Simulation summary

| Compound | Space group | Case | Method | Result | measured |
|---|---|---|---|---|---|
| intermetallic Ti2ZnSn | I4/mmm | - | PBEsol | lowest q = 0 optical phonon frequency ν_opt (minus sign if imaginary) 153.1 1/cm; phonon-limited basal-plane resistivity at room temperature 16.14 μΩ-cm; e-ph resistivity at room temperature (I ∥ c) 35.28 μΩ-cm; electron-phonon coupling parameter 0.286; electronic mean free path at room temperature 6.531 nm | - |
| intermetallic WRu2Zn | Fm-3m | pressurized to 10 GPa | HSE06 | lowest q = 0 optical phonon frequency ν_opt (minus sign if imaginary) 154.4 1/cm | - |
| magnesium silver aluminum telluride Mg2AgAlTe4 | I-42m | - | PET-OMAD-S (machine-learned potential) | lowest q = 0 optical phonon frequency ν_opt (minus sign if imaginary) 40.59 1/cm | - |
| cesium silver aluminum fluoride CsAgAlF6 | C2 | - | HSE06 | lowest q = 0 optical phonon frequency ν_opt (minus sign if imaginary) -42.01 1/cm | - |
| chalcopyrite CuAlTe2 | - | - | PBEsol | lowest q = 0 optical phonon frequency ν_opt (minus sign if imaginary) 57.20 1/cm; average lattice thermal conductivity at room temperature 12.36 W m⁻¹ K⁻¹; in-plane (⊥ c) lattice thermal conductivity at room temperature 12.40 W m⁻¹ K⁻¹; c-axis component of the lattice thermal conductivity tensor at room temperature 12.28 W m⁻¹ K⁻¹; mean phonon thermal conductivity κ_ph at room temperature, excluding phonon-isotope scattering 12.67 W m⁻¹ K⁻¹ | thermal conductivity = 5.6 W/(m K) (300 K, less the electrons' part) |
| calcium zinc aluminum germanide Ca3ZnAl3Ge2 | P-62m | - | PET-OMat-S (machine-learned potential) | lowest q = 0 optical phonon frequency ν_opt (minus sign if imaginary) 113.1 1/cm | - |
| L10 MnAl | - | biaxially strained by -2.4% in the (110) plane | r²SCAN | lowest q = 0 optical phonon frequency ν_opt (minus sign if imaginary) 275.3 1/cm | - |
| Ba4SrAu2S7O | Cm | -1.5% biaxial strain in the (100) plane | PBEsol | lowest q = 0 optical phonon frequency ν_opt (minus sign if imaginary) 28.68 1/cm | - |